Calculated properties

At the DFT (r2SCAN) level, ZrTaSi2AsSe (space group P4/nmm, tetragonal) shows a compression modulus of 66 GPa.
At the DFT (r2SCAN) level, W3GaSi5 (space group C2) shows a compression modulus of 227 GPa.
As measured, Y2Si2O7 (γ, P21/c) has a bulk modulus of 112 GPa (ceramic). At the r²SCAN+rVV10 level, thortveitite-type Y2Si2O7 shows a compression modulus of 149 GPa.
At the DFT (r2SCAN) level, Sc2RuTe2 (space group I-42d, tetragonal) shows a compression modulus of 85 GPa.
According to DFT (r2SCAN), Rb2SrXeO6 (space group Fm-3m, cubic) has a compression modulus of 76 GPa.
At the DFT (r2SCAN) level, LaPd3Be2 (space group P6/mmm, hexagonal) shows a compression modulus of 130 GPa.
According to DFT (r2SCAN), TaPd24Cu2Zn10Al11 (space group P-3m1, trigonal) has a compression modulus of 169 GPa.
At the DFT (r2SCAN) level, Mg6ScZr5N12 (space group I-4m2, tetragonal) shows a compression modulus of 192 GPa.
According to DFT (r2SCAN), ScRhTe (space group P63mc, hexagonal) has a compression modulus of 99 GPa.
According to DFT (r2SCAN), Sc3ZrC2NH2 (space group R3m, rhombohedral) has a compression modulus of 157 GPa.
In experiments on CaSi2O5 (C2/c), the bulk modulus is 178.2 GPa (titanite structure, A2/a, isothermal, high-pressure phase, K' fixed at 4, high-pressure X-ray diffraction). At the r²SCAN+rVV10 level, titanite-type CaSi2O5 (space group C2/c, monoclinic) shows a compression modulus of 185 GPa.
At the DFT (r2SCAN) level, Zr2Ni3Si (space group P63/mmc, hexagonal) shows a compression modulus of 177 GPa.
At the r²SCAN+rVV10 level, Ca15Mg6Sb4As2S12 (space group C2/m, monoclinic) shows a compression modulus of 49 GPa.
Measurements on MgS (Fm-3m) find a bulk modulus of 78.9 GPa (powder, high-pressure equation of state). According to DFT (r2SCAN), MgS (space group R3m) has a compression modulus of 60 GPa.
According to r²SCAN+rVV10, Pb3Zr2TiO12 (space group P2/c, monoclinic) has a compression modulus of 138 GPa.
At the DFT (r2SCAN) level, TiTa2CN2 (space group P63/mmc, hexagonal) shows a compression modulus of 328 GPa.